Computed values

Calculations on Pb2SnGe (P-4m2) with DFT-r2SCAN yield an elastic constant C13 of 29.96 GPa, an elastic constant C33 of 53.90 GPa, an elastic constant C44 of 23.61 GPa, a Poisson's ratio (Hill average) of 0.297, a longitudinal speed of sound in a polycrystal of 2.941 km/s and a transverse speed of sound in a polycrystal of 1.579 km/s.

With DFT-PBE, we obtain for N-melilite La2Si3N4O3 an elastic constant C13 of 85.90 GPa, an elastic constant C33 of 234.5 GPa, an elastic constant C44 of 70.65 GPa, a Poisson's ratio (Hill average) of 0.269, a longitudinal speed of sound in a polycrystal of 7.253 km/s and a transverse speed of sound in a polycrystal of 4.077 km/s.

Calculations on In3GaAl2P6 (P3m1) with DFT (LDA) yield an elastic constant C13 of 43.51 GPa, an elastic constant C33 of 156.0 GPa, an elastic constant C44 of 35.56 GPa, a Poisson's ratio (Hill average) of 0.279, a Vickers hardness (empirical estimate) of 6.150 GPa and a longitudinal speed of sound in a polycrystal of 5.731 km/s.

Calculations on Al3P2As (I-4m2) with DFT-PBEsol yield an elastic constant C13 of 62.20 GPa, an elastic constant C33 of 120.4 GPa, an elastic constant C44 of 56.62 GPa, a Poisson's ratio (Hill average) of 0.274, a Vickers hardness (empirical estimate) of 6.581 GPa and a longitudinal speed of sound in a polycrystal of 7.024 km/s.

Calculations on CoTiAl (I4mm) with DFT-PBEsol yield an elastic constant C13 of 126.7 GPa, an elastic constant C33 of 196.2 GPa, an elastic constant C44 of 98.58 GPa, a Drude plasma energy (mean over directions) of 3.488 eV, a Drude plasma energy (in the basal plane) of 3.355 eV and a Drude plasma energy (along c) of 3.739 eV.

With DFT-PBE, we obtain for InScO3 (R3c) an elastic constant C13 of 106.1 GPa, an elastic constant C33 of 221.2 GPa and an elastic constant C44 of 67.48 GPa.

Calculations on GeBiSbTe4 (R-3m) with rVV10 yield an elastic constant C13 of 23.88 GPa, an elastic constant C33 of 45.56 GPa, an elastic constant C44 of 27.21 GPa and a Poisson's ratio (Hill average) of 0.241.

With DFT (LDA), we obtain for Al2SbAs (P-4m2) an elastic constant C13 of 49.13 GPa, an elastic constant C33 of 96.85 GPa, an elastic constant C44 of 44.61 GPa, a Poisson's ratio (Hill average) of 0.272, a Vickers hardness (empirical estimate) of 5.278 GPa and a longitudinal speed of sound in a polycrystal of 5.208 km/s.

Experimentally, Sn (I41/amd) has a Poisson's ratio of 0.36 and a transverse speed of sound of 1670 m/s (298 K, rolled). Experimentally, Sn (phase not stated) has a longitudinal speed of sound of 3.32 km/s (plate (bulk) velocity). With PBE+D3(BJ), we obtain for bct tin (I4/mmm) an elastic constant C13 of 46.95 GPa, an elastic constant C33 of 68.94 GPa, an elastic constant C44 of 11.72 GPa, a Poisson's ratio (Hill average) of 0.396, a longitudinal speed of sound in a polycrystal of 3.012 km/s and a transverse speed of sound in a polycrystal of 1.251 km/s.

With r2SCAN+D3(BJ)-ATM, we obtain for LiAuO (I4/mmm) an elastic constant C13 of 52.30 GPa, an elastic constant C33 of 98.63 GPa, an elastic constant C44 of 15.53 GPa, a Poisson's ratio (Hill average) of 0.354, a longitudinal speed of sound in a polycrystal of 3.558 km/s and a transverse speed of sound in a polycrystal of 1.692 km/s.

With AM05, we obtain for SrMgS2 (P4/mmm) an elastic constant C13 of 24.05 GPa, an elastic constant C33 of 129.1 GPa, an elastic constant C44 of 30.80 GPa, a Poisson's ratio (Hill average) of 0.233, a longitudinal speed of sound in a polycrystal of 5.858 km/s and a transverse speed of sound in a polycrystal of 3.457 km/s.

Calculations on VTaN2 (P-3m1) with DFT (LDA) yield an elastic constant C13 of 201.1 GPa, an elastic constant C33 of 873.1 GPa, an elastic constant C44 of 304.4 GPa, a Poisson's ratio (Hill average) of 0.239, a longitudinal speed of sound in a polycrystal of 7.660 km/s and a transverse speed of sound in a polycrystal of 4.484 km/s.

With DFT-PBE, we obtain for δ1-molybdenum mononitride an elastic constant C13 of 216.9 GPa, an elastic constant C33 of 726.5 GPa and an elastic constant C44 of 117.3 GPa.

With DFT-PBE, we obtain for NbTaB2 (P4/mmm) an elastic constant C13 of 86.05 GPa, an elastic constant C33 of 566.3 GPa, an elastic constant C44 of 124.7 GPa, a Poisson's ratio (Hill average) of 0.229, a longitudinal speed of sound in a polycrystal of 6.772 km/s and a transverse speed of sound in a polycrystal of 4.013 km/s.

Calculations on Cd2AsBr (R-3m) with DFT (LDA) yield an elastic constant C13 of 41.47 GPa, an elastic constant C33 of 79.42 GPa, an elastic constant C44 of 16.11 GPa, a Poisson's ratio (Hill average) of 0.357, a longitudinal speed of sound in a polycrystal of 3.450 km/s and a transverse speed of sound in a polycrystal of 1.628 km/s.

With DFT-PBE, we obtain for zinc silicon nitride (P3m1) an elastic constant C13 of 76.56 GPa, an elastic constant C33 of 366.5 GPa and an elastic constant C44 of 71.73 GPa.